{"formula": "Ba3ZrTi2O9", "sg": "P4/mmm", "xc": "PBEsol", "computed smallest direct gap [eV]": 1.949}
{"formula": "WMoS4", "sg": "P-6m2", "xc": "HSE06@PBE", "computed smallest direct gap [eV]": 2.036, "expt.": "WMoS4 (alloy, P63/mmc): smallest direct gap = 1.92 eV (80 K, reflectance)"}
{"formula": "SrBiO3", "sg": "P21/c", "xc": "r2SCAN", "computed smallest direct gap [eV]": 1.387}
{"formula": "InAlO3", "sg": "P63/mmc", "case": "+1.5% biaxial strain in the (0001) plane", "xc": "HSE06@PBE", "computed smallest direct gap [eV]": 4.207}
{"formula": "beta-Si3N4", "case": "+2.25% biaxial strain in (11-20), no Poisson relaxation", "xc": "PBEsol", "computed smallest direct gap [eV]": 4.097, "expt.": "unstrained Si3N4 (cubic spinel, Fd-3m): band gap = 4.8 eV (powder, soft X-ray absorption and emission spectroscopy)"}
{"formula": "WMoSe4", "case": "sheet", "xc": "HSEsol", "computed smallest direct gap [eV]": 2.051}
{"formula": "NiPS3", "sg": "C2/m", "xc": "PBE", "computed smallest direct gap [eV]": 0.686, "expt.": "band gap = 1.6 eV"}
{"formula": "β-AlGaO3", "case": "shear strain of +3.6% between the [001] and [010] directions", "xc": "PBEsol", "computed smallest direct gap [eV]": 3.219, "expt.": "AlGaO3 (alloy, R-3c): band gap = 6.45 eV (film, XPS energy-loss onset)"}